Computed values

G0W0 from r2SCAN run on monoclinic ClO₄Rb (space group P2₁/m) finished: bandgap calculated with G0W0 = 10.01 eV
G0W0 from r2SCAN run on MgZnO2 (space group Pmc21) finished: bandgap calculated with G0W0 = 4.74 eV; vs experiment: MgZnO2 (alloy, P63mc): band gap 4.5 eV (film)
G0W0 from r2SCAN run on orthorhombic FGaO (space group Pmmn), atoms: as cut finished: bandgap calculated with G0W0 = 6.18 eV
G0W0 from r2SCAN run on rhombohedral AsGa₃In₄O₁₃ (space group R3̄) finished: bandgap calculated with G0W0 = 3.91 eV
G0W0 from r2SCAN run on trigonal BaK₂O₂ (space group P3̄m1) finished: bandgap calculated with G0W0 = 4.21 eV
G0W0 from r2SCAN run on tetragonal HgMgS₂ (space group P4̄m2) finished: bandgap calculated with G0W0 = 1.68 eV
G0W0 from r2SCAN run on triclinic F₃₅Li₆Nb₅OW (space group P1) finished: bandgap calculated with G0W0 = 8.17 eV
G0W0 from r2SCAN run on monoclinic LiO₂Sb (space group C2/c) finished: bandgap calculated with G0W0 = 3.58 eV
G0W0 from r2SCAN run on rhombohedral BrCd₃Cl₄HO (space group R3̄m) finished: bandgap calculated with G0W0 = 3.03 eV
G0W0 from r2SCAN run on orthorhombic Nb₂O₈RbTa (space group Cmmm) finished: bandgap calculated with G0W0 = 3.06 eV
G0W0 from r2SCAN run on Mg4Sb2O9 (space group P-3c1) finished: bandgap calculated with G0W0 = 5.84 eV
G0W0 from r2SCAN run on tetragonal Ba₃CCsF₄N₅ (space group P4̄2m) finished: bandgap calculated with G0W0 = 5.48 eV
G0W0 from r2SCAN run on orthorhombic MgN₂Si finished: bandgap calculated with G0W0 = 6.28 eV; vs experiment: band gap 5.6 eV (wurtzite-type superstructure, orthorhombic, powder, X-ray absorption and emission spectroscopy)
G0W0 from r2SCAN run on tetragonal Al₂O₆Te (space group P4₂/mnm) finished: bandgap calculated with G0W0 = 5.36 eV
G0W0 from r2SCAN run on orthorhombic AsInO₄ (space group Pnma) finished: bandgap calculated with G0W0 = 4.86 eV
G0W0 from r2SCAN run on tetragonal F₂O₄SnTe (space group P4̄2₁m) finished: bandgap calculated with G0W0 = 4.26 eV